Calculations on H-LaBO3 (space group P2_1/m, monoclinic) with HSE yield a volume of 12.9 Å^3/atom. Experiment gives it a volume of 12.86 Å³/atom (diffraction).

With r²SCAN+rVV10, we obtain for bismutocolumbite (NbBiO4) a volume of 13.8 Å^3/atom. In the lab, it shows a volume of 13.83 Å³/atom (diffraction).

With r²SCANh, we obtain for BaAgScTe3 (space group Cmcm) a volume of 30.9 Å^3/atom.

With r²SCAN, we obtain for RuBiO4 (space group P-1, triclinic) a volume of 12.6 Å^3/atom.